First-principles data

r2SCAN predicts that AgAuAl2O4 (space group P-6m2) has a V/N of 11.1 Å³/atom. Experimentally, TlAlF4 (P4/mmm) has a volume of 14.23 Å³/atom (diffraction). r2SCAN+rVV10 predicts that thallium tetrafluoroaluminate (TlAlF₄) (space group P4/mbm, no. 127) has a V/N of 13.4 Å³/atom. HSE06 gives SrLa₂WO₇ (space group P2₁/c, no. 14) a V/N of 14.2 Å³/atom. HSE06 gives LuGa(BO3)2 (space group R-3) a V/N of 9.9 Å³/atom. r2SCAN predicts that Ce₂Co₁₅Ga₂ (space group R3̄m, no. 166) has a V/N of 13.0 Å³/atom. r2SCAN predicts that Zn₄Sn₃RuP₁₆O₄₈ (space group P1, no. 1) has a V/N of 13.0 Å³/atom. r2SCAN+rVV10 predicts that Mg2TeO5 (space group Cmcm) has a V/N of 12.1 Å³/atom. Experiment gives Sc2W3O12 (Pbcn) a volume of 18.19 Å³/atom (100 K, diffraction). HSE06 gives scandium tungstate (Sc₂W₃O₁₂) (space group Pbcn, no. 60) a V/N of 18.6 Å³/atom. Experimentally, Li2AgAl (F-43m) has a volume of 16.00 Å³/atom (diffraction). r2SCAN gives Li₂AgAl (space group F4̄3m, no. 216) a V/N of 15.4 Å³/atom. Experimentally, Rb2S5 (P212121) has a volume of 28.90 Å³/atom (diffraction). r2SCAN+rVV10 gives Rb2S5 (space group P212121) a V/N of 27.8 Å³/atom. In experiments on KAuI3 (P21/c), the volume is 39.01 Å³/atom (diffraction). r2SCAN+rVV10 predicts that KAuI3 (space group P21/c) has a V/N of 37.7 Å³/atom. r2SCAN gives Ta2CrRe (space group Fm-3m) a V/N of 15.6 Å³/atom. r2SCAN+U predicts that PbV4O9 (space group P4/n) has a V/N of 13.2 Å³/atom. HSE06 gives AgCuInGaTe₄ (space group I4̄, no. 82) a V/N of 30.7 Å³/atom. r2SCAN predicts that Sr₂₃CaHf₄O₃₂ (space group Cmmm, no. 65) has a V/N of 17.2 Å³/atom. Experimentally, NdOCl (P4/nmm) has a volume of 18.25 Å³/atom (diffraction). r2SCAN+rVV10 predicts that NdOCl (space group P4/nmm) has a V/N of 18.3 Å³/atom. When ZnP2 (P43212) is measured, the volume is 19.82 Å³/atom (diffraction). HSE06 predicts that beta-ZnP2 (space group P21/c) has a V/N of 20.0 Å³/atom. When Sm3InS6 (Pnnm) is measured, the volume is 21.95 Å³/atom (diffraction). r2SCAN gives Sm3InS6 (space group Cmc21) a V/N of 24.9 Å³/atom. r2SCAN predicts that Zn₇Pt(O₂)₈ (space group P1̄, no. 2) (without spin polarization) has a V/N of 10.0 Å³/atom. r2SCAN predicts that PdCu₂Se (space group Cmcm, no. 63) has a V/N of 15.5 Å³/atom. r2SCAN+rVV10 predicts that Dy₂AgO₄ (space group Cmce, no. 64) has a V/N of 13.4 Å³/atom. r2SCAN+rVV10 predicts that SrCdSbH (space group P3m1) has a V/N of 23.6 Å³/atom. Experiment gives V2Te2O9 (Fdd2) a volume of 13.21 Å³/atom (diffraction). r2SCAN gives V₂Te₂O₉ (space group Fdd2, no. 43) a V/N of 13.3 Å³/atom. vdW-DF-cx gives Bi₃AsTe₆ (space group R3m, no. 160) a V/N of 32.2 Å³/atom.